First-principles data

- L12 MnNi3, [110] axis strained uniaxially by +2%: MVS near-Fermi-level density of states (DOS, window half-width ≈ 0.2 eV) 0.731 states/eV per atom, avg. Fermi velocity v_F 3.488 10⁵ m/s, spin polarization near E_F -57.88 %, maximum site-projected spin moment 3.569 Bohr magnetons [measured: unstrained MnNi3 (Pm-3m): ordered moment = 3.18 μB (for Mn, ordered alloy, average Mn moment)]
- MgO4Sn3 (space group Cmcm, #63): rev-vdW-DF2 (remark: doubtful: it includes the strain energy of another functional's geometry) heat of formation -1.53 eV/atom
- AgAuLa2 (space group Amm2, #38): DFT-HSE06 computed band gap 0.00 eV
- Pd2AgZn (space group Fm-3m): MACE-MPA-0 (machine-learned potential) heat of formation -0.29 eV/atom
- S5SeW2Zr (space group Cm, #8), pressure: 3 GPa: DFT-HSE06 computed band gap 0.00 eV
- Nb7Ta (space group P4/mmm, #123): SCAN computed band gap 0.00 eV
- Hg2Be3S5 (space group R3m): r²SCAN+D4 hole conductivity effective mass (directional harmonic mean) 0.660 m_0
- In3Ir2 (space group P-3m1, #164): PET-OMat-S (machine-learned potential) bulk elastic modulus 122 GPa
- Zn4Sn3GeN8 (space group P1): PET-MAD-S 1.6 (machine-learned potential) Hill-averaged shear modulus G_H 75.80 GPa, VRH Young's modulus 195.3 GPa, highest zone-center phonon frequency of the computed cell 695.1 1/cm, ΔE_mix vs. Pna21 ZnGeN2 and Pna21 ZnSnN2 10.19 meV atom⁻¹, Hill-averaged Poisson ratio 0.288, longitudinal wave speed c_L in a polycrystal 6.289 km/s
- zirconium monosilicide (ZrSi) (space group Fm-3m, #225): DFT-PBEsol bulk elastic modulus 121 GPa
- AsB5P3Sb (space group R3m, #160): DFT-HSE06 computed lowest direct band-gap energy E_dir 2.481 eV, hole conductivity effective mass (directional harmonic mean) 0.321 m_0
- wurtzite-kesterite copper zinc silicon sulfide: PET-OMat-S (machine-learned potential) heat of formation -0.56 eV/atom
- orthorhombic barium titanate: DFT-PBEsol lowest zone-centre optic mode frequency (negative when imaginary) -72.82 1/cm, mean high-frequency relative permittivity 6.054, orientationally averaged refractive index in the long-wavelength limit 2.461 [measured: refractive index = 2.395 (orthorhombic, at 589 nm, least principal value); BaTiO3 (tetragonal perovskite, P4mm): electronic permittivity = 5.3 (single crystal, ellipsometry)]
- As2GeSnTe4Ti4 (space group I-42m, #121), pressure: 1.5 GPa: rVV10 computed band gap 0.00 eV
- Ta5VCN2 (space group P3m1): DFT-PBEsol heat of formation -0.85 eV/atom
- CuPd2Zr (space group I4/mmm, #139), fixed ZrPd2Au cell: PBEsol+DMFT largest paramagnetic-state d-shell local moment at long times 0.013 Bohr magnetons, largest unscreened (instantaneous) d-shell local moment 0.731 Bohr magnetons, quasiparticle mass renormalisation 1.005
- AlAsO6Sr2 (space group Fm-3m, #225), [111] axis strained uniaxially by +2%: r²SCAN+D3(BJ)-ATM static ε_r 18.0
- CdGeO4Pb (space group Pmc21, #26), under biaxial strain of +1.6% in the (100) plane: MACE-MPA-0 (machine-learned potential) mean atomic volume 15.6 Å^3/atom
- AlCu2GaS4 (space group I-4, #82): EV93 mean high-frequency relative permittivity 6.672, orientationally averaged refractive index in the long-wavelength limit 2.583
- Ag2LiLuP2 (space group P-3m1, #164): DFT-r2SCAN heat of formation -0.68 eV/atom
- InRe (space group P6/mmm, #191), fixed MnIn cell: DFT-r2SCAN (remark: without LO-TO splitting) highest Γ-point phonon frequency 213 1/cm
- TaPd2Al (space group P4/mmm), +1% biaxial strain in the (001) plane: HISS+SOC lowest zone-centre optic mode frequency (negative when imaginary) 119.2 1/cm
- As3P5Re2 (space group P1, #1): GAM lowest zone-centre optic mode frequency (negative when imaginary) 116.2 1/cm
- Sr2La2Ag2Se3S3 (space group Cm): DFT-r2SCAN avg. distance from Se to its 2 NNs 2.985 angstrom, avg. distance from S to its 2 NNs 2.707 angstrom
- GeMg2O6Si (space group C2/m, #12): vdW-DF-C09 mean atomic volume 8.8 Å^3/atom
- BaLuP2Pd2 (space group P-3m1, #164), fixed BaLaPd2P2 cell: DFT-PBEsol ρ(300 K) 24.8 μΩ cm
- InGeS3 (space group P-31m): DD-r²SCANH computed band gap 1.97 eV
- Ba3Lu2S6 (space group I4/mmm): MACE-MPA-0 (machine-learned potential) mean atomic volume 29.7 Å^3/atom
- Al2BP3 (space group I-4m2, #119), +6.75% shear, axes [001] and [110]: DFT-r2SCAN mean nearest-neighbour (NN) spacing 2.183 angstrom, min. Al–1NN distance 2.297 angstrom, longest Al–X distance (X = first-shell neighbor) 2.353 angstrom
- AlGa2N4Sc (space group Pmm2, #25), under uniaxial strain of +3% in the [100] direction, other dimensions fixed: DFT-r2SCAN computed lowest direct band-gap energy E_dir 3.058 eV
- Sr2SeF2 (space group I4/mmm): PET-MAD-S 1.6 (machine-learned potential) bulk elastic modulus 54 GPa
- Ti2MoPt (space group Fm-3m), on the lattice of Hf2MoPt: DFT-HSE06 near-Fermi-level density of states (DOS, window half-width ≈ 0.2 eV) 0.225 states/eV per atom, avg. Fermi velocity v_F 3.093 10⁵ m/s